DFT results

When RbMo3Te3 in P63/m, No. 176 is calculated with PET-OMAD-S (machine-learned potential), the formation energy is -0.46 eV atom⁻¹.
We ran DFT-r2SCAN on Ni$_{2}$AsBi in P$\bar{6}$m2 and found that its formation energy is -0.09 eV atom⁻¹.
When AgP$_{2}$BiSe$_{6}$ in P2$_{1}$ is calculated with DFT-PBE, the formation energy is -0.17 eV atom⁻¹.
We ran DFT (LDA) on a nanosheet of YBiI$_{6}$ in R3 (layer count 1) (remark: doubtful: it includes the strain energy of another functional's geometry) and found that its formation energy is -1.27 eV atom⁻¹.
When a nanosheet of MnFeSSe in Pmm2 (layer count 1) is calculated with DFT-r2SCAN (remark: doubtful: it includes the strain energy of another functional's geometry), the formation energy is -0.30 eV atom⁻¹.
We ran MACE-MPA-0+D3(BJ) (machine-learned potential) on ordered InTe$_{0.5}$Se$_{0.5}$ in P6$_{3}$mc and found that its formation energy is -0.37 eV atom⁻¹.
When PdAu2Cu3Sn6 in R3 is calculated with DFT-r2SCAN, the formation energy is -0.13 eV atom⁻¹.
When ordered BaSn$_{0.5}$Ge$_{2.5}$ in Amm2 is calculated with DFT-PBE (remark: doubtful: it includes the strain energy of another functional's geometry), the formation energy is -0.38 eV atom⁻¹.
When vanadium(IV) sulfide in R$\bar{3}$m is calculated with DFT-r2SCAN (remark: doubtful: it includes the strain energy of another functional's geometry), the formation energy is -0.99 eV atom⁻¹.
We ran DFT-PBEsol on In$_{3}$AlGa$_{2}$As$_{3}$Sb$_{3}$ in P31m and found that its formation energy is -0.09 eV atom⁻¹.
When titanium(IV) oxide in P3$_{1}$21 is calculated with WC (remark: doubtful: it includes the strain energy of another functional's geometry), the formation energy is -2.98 eV atom⁻¹. In the lab, TiO2 (phase not stated) shows a formation enthalpy of -3.15 eV/atom (rhombic form).
We ran r2SCAN+D3(BJ) on wurtzite aluminium arsenide in P6$_{3}$mc (remark: doubtful: it includes the strain energy of another functional's geometry) and found that its formation energy is -0.60 eV atom⁻¹. Experiment gives AlAs (F-43m) a formation enthalpy of -120 kJ/mol (298 K, thermochemical tables).